Computed values

1. barium zinc oxysulfide (BaZnOS) (space group Pca2₁), (110) slab, 10.2 Å thick film: sX-LDA computed bandgap energy 2.67 eV; vs experiment: bulk BaZnOS (Cmcm): band gap = 3.9 eV (powder, diffuse reflectance)
2. Zr₂Ni₄ZnAl (space group P3̄m1): r²SCAN computed bandgap energy 0.00 eV
3. SiGeC₂ (space group Cm): HSE06 computed bandgap energy 3.04 eV
4. Ag₂HgSiOTeSe₂ (space group Cm): M06-SX computed bandgap energy 1.11 eV
5. CrB-type strontium monogermanide (001), 6.2 Å thick film: HSE06 computed bandgap energy 0.00 eV
6. In₂GaTe₂Se (100) (space group Imm2), 8.4 Å thick film: HSE06 computed bandgap energy 0.00 eV
7. AuAg (110) (space group Pmma), 12.2 Å thick film: HSEsol computed bandgap energy 0.00 eV
8. MnB4, (010) film, about 11 Å thick, with Ga for the outermost B: HISS computed bandgap energy 0.00 eV